Computed values

With PBEsol, we obtain for MgHgZn2Te4 (P3m1) an elastic stiffness c13 of 27.93 GPa, an elastic stiffness c33 of 82.04 GPa, an elastic stiffness c44 of 12.77 GPa, a ν_VRH of 0.333, a longitudinal wave velocity of the polycrystalline aggregate of 3.339 km s⁻¹ and a vt (polycrystal) of 1.672 km s⁻¹. With PET-OMat-S (machine-learned potential), we obtain for HP3-silicon disulfide (remark: without LO-TO splitting) a highest-frequency Γ mode without LO–TO splitting of 527 1/cm. Measurements on SiS2 (bulk chain structure of edge-sharing tetrahedra, Ibam) find a highest zone-centre phonon of 630 cm⁻¹ (Raman). With PBEsol, we obtain for monoclinic In6P3SbAs2 (C2/m) a density ρ of 6.553 g/cc, a nearest-neighbor distance averaged over all atoms of 2.726 Å, a length of lattice vector a of 6.793 Å, a lattice parameter b of 11.79 Å, a c lattice constant of 7.040 Å and a lattice angle β of the conventional cell of 108.8 deg. Calculations on L10 FePt (P4/mmm) with r2SCAN yield an electronic density of states near the Fermi level (within about 0.2 eV) of 0.615 states/eV per atom, an average Fermi velocity of 5.341 10⁵ m/s, a spin polarization around the Fermi energy of -54.54 % and a largest atomic spin magnetic moment of 3.225 μB. In experiments on it, the ordered moment is 2.8 μB (for Fe, by neutron diffraction, on a bulk sample).